DFT results

* Ga2BN2P in Imm2, -1% [001] uniaxial strain: r2SCAN meta-GGA (remark: without LO-TO splitting) top zone-centre optical mode 815 cm-1
* D022 VNi3 in I4/mmm: MACE-MPA-0 (machine-learned potential) (remark: without LO-TO splitting) top zone-centre optical mode 250 cm-1
* YVO4 in I41/amd, under biaxial strain of -4.5% in the (001) plane, other dimensions fixed: r2SCAN meta-GGA (remark: without LO-TO splitting) top zone-centre optical mode 1001 cm-1; vs experimental value: unstrained YVO4 (I41/amd): highest zone-centre phonon 891.1 cm⁻¹ (Raman)
* Ni4CuAl3 in P4/mmm: MACE-MPA-0 (machine-learned potential) (remark: without LO-TO splitting) top zone-centre optical mode 334 cm-1
* NbMoCo2 in Cmmm: GGA-PBEsol (remark: without LO-TO splitting) top zone-centre optical mode 283 cm-1
* In3PAsSb in Cm: r2SCAN meta-GGA (remark: without LO-TO splitting) top zone-centre optical mode 305 cm-1
* ordered In0.75Ga0.25P in P-4m2: HSE06 hybrid DFT (remark: without LO-TO splitting) top zone-centre optical mode 355 cm-1
* Ti2Sn2Te3SSe4 in P1, +3.6% shear strain between [010] and [001]: HSE06 hybrid DFT (remark: without LO-TO splitting) top zone-centre optical mode 412 cm-1
* Ta2NbRu6Pt3 in C2/m, at 4 gigapascals: GGA-PBEsol (remark: without LO-TO splitting) top zone-centre optical mode 244 cm-1
* LuGa4AlP6 in P3m1: r2SCAN meta-GGA (remark: without LO-TO splitting) top zone-centre optical mode 455 cm-1
* W4Nb3Mo in Cm: GGA-PBEsol (remark: without LO-TO splitting) top zone-centre optical mode 281 cm-1
* omega-phase Ti: AM05 (remark: without LO-TO splitting) top zone-centre optical mode 226 cm-1
* SeO2 in C2/c: rVV10 (remark: without LO-TO splitting) top zone-centre optical mode 689 cm-1
* NaRbZnS2 in P3m1: BEEF-vdW (remark: without LO-TO splitting) top zone-centre optical mode 294 cm-1
* Nb in Fd-3m: GGA-PBEsol (remark: without LO-TO splitting) top zone-centre optical mode 355 cm-1
* SrGa2Bi in P4/mmm: PET-MAD-S 1.6 (machine-learned potential) (remark: without LO-TO splitting) top zone-centre optical mode 148 cm-1
* delta-AuSn in P63/mmc: HSE06 hybrid DFT (remark: without LO-TO splitting) top zone-centre optical mode 158 cm-1
* CsHgBiBr3Cl3 in P1: MACE-MPA-0 (machine-learned potential) (remark: without LO-TO splitting) top zone-centre optical mode 234 cm-1
* In4N2PSb in P3m1, (0001) in-plane biaxial strain of -2%: GGA-PBEsol (remark: without LO-TO splitting) top zone-centre optical mode 490 cm-1
* TiSSe in R-3m: rVV10 (remark: without LO-TO splitting) top zone-centre optical mode 349 cm-1
* BaAu2Ga2 in I4/mmm, +2.25% [001] uniaxial strain: GGA-PBEsol (remark: without LO-TO splitting) top zone-centre optical mode 163 cm-1
* CuNi4Zn5 in P4/mmm: MACE-MPA-0 (machine-learned potential) (remark: without LO-TO splitting) top zone-centre optical mode 230 cm-1
* Zn5Ag in P4/mmm: HSE06 hybrid DFT (remark: without LO-TO splitting) top zone-centre optical mode 168 cm-1
* Cs2SiCl5I in I4mm: GGA-PBEsol (remark: without LO-TO splitting) top zone-centre optical mode 408 cm-1